First-principles data

r²SCAN run on Hf3ZnC2 in P63/mmc finished: bulk modulus B = 154 GPa
r²SCAN+rVV10 run on Bi2O2(SO4) in C2/c finished: bulk modulus B = 110 GPa
r²SCAN+rVV10 run on silver (Ag) in P-3m1 finished: bulk modulus B = 91 GPa; vs measured: Ag (Fm-3m): bulk modulus = 104 GPa (single crystal, 300 K, ultrasonic pulse-echo)
r²SCAN+U run on Li9NiCo5Si5O20 in Pc finished: bulk modulus B = 101 GPa
r²SCAN run on AgMgPS4 in Pna21 finished: bulk modulus B = 35 GPa
r²SCAN run on Pt3Cd7 in R3 finished: bulk modulus B = 60 GPa
r²SCAN run on MnCoNiGe in F-43m finished: bulk modulus B = 177 GPa
r²SCAN+rVV10 run on Ga2P2HCl in Pmn21 finished: bulk modulus B = 35 GPa
r²SCAN run on K3Bi2V3O12 in C2/c finished: bulk modulus B = 42 GPa
GGA-PBEsol run on Ac3Co2Ni4B6C3 in I4/mmm finished: bulk modulus B = 174 GPa
r²SCAN run on CaIn2S4 in Cccm finished: bulk modulus B = 40 GPa
r²SCAN run on Li2La2Ge3 in Cmcm finished: bulk modulus B = 62 GPa
r²SCAN run on tin monosulfide (SnS) in P213 finished: bulk modulus B = 23 GPa; vs measured: SnS (gamma): bulk modulus = 86 GPa
r²SCAN+rVV10 run on CaO3 in Aea2 finished: bulk modulus B = 85 GPa
r²SCAN run on Zr3Al2Si in Fddd finished: bulk modulus B = 123 GPa
r²SCAN run on La2PbBi in Cmcm finished: bulk modulus B = 51 GPa
r²SCAN+rVV10 run on SbO2(OH)·H2O in Pc finished: bulk modulus B = 71 GPa
r²SCAN run on PbMg15Te16 in I-43m finished: bulk modulus B = 36 GPa
r²SCAN run on Pd4Sn in R-3m finished: bulk modulus B = 170 GPa
r²SCAN+rVV10 run on Sr2Ni2Zn in P-3m1 finished: bulk modulus B = 36 GPa
r²SCAN run on CsTi2W8Si20N40 in Pm finished: bulk modulus B = 74 GPa
r²SCAN run on strontium pyroantimonate (Sr2Sb2O7) in Fd-3m finished: bulk modulus B = 147 GPa
r²SCAN run on Li28Zr17N32 in Cm finished: bulk modulus B = 142 GPa
r²SCAN+D4 run on Hf2N3H2 in R-3m finished: bulk modulus B = 91 GPa